antiperovskite Ca₃NBi | PET-OMat-S (machine-learned potential) | lowest optical phonon frequency at Γ (imaginary shown as negative) 98.58 1/cm
Zn3S2Te (P3m1) | PBEsol | enthalpy of formation -0.61 eV atom⁻¹
SiO₂ (Fddd), uniaxially strained by +3.6% along [001] | LDA | volume 13.4 Å³/atom; vs observed: unstrained SiO2 (P3221): volume = 12.55 Å³/atom (diffraction)
InBP₂ (P6̄m2) | rVV10 (remark: without LO-TO splitting) | highest-frequency Γ mode without LO–TO splitting 506 1/cm
ordered CsCl₀.₅Br₀.₅ (P4/mmm) | revPBE (remark: doubtful: it includes the strain energy of another functional's geometry) | enthalpy of formation -1.80 eV atom⁻¹
ordered NiZr₀.₅Ti₀.₅O₃ (R3) | PBE (remark: doubtful) | directional harmonic mean hole mass ⟨1/mh*⟩⁻¹ 1.861 m_e
Au | SevenNet-l3i5 (machine-learned potential) | volume 18.1 Å³/atom; vs observed: volume = 16.96 Å³/atom (diffraction)
Cs₃LaBr₆ (Fm3̄m) | r2SCAN | enthalpy of formation -2.21 eV atom⁻¹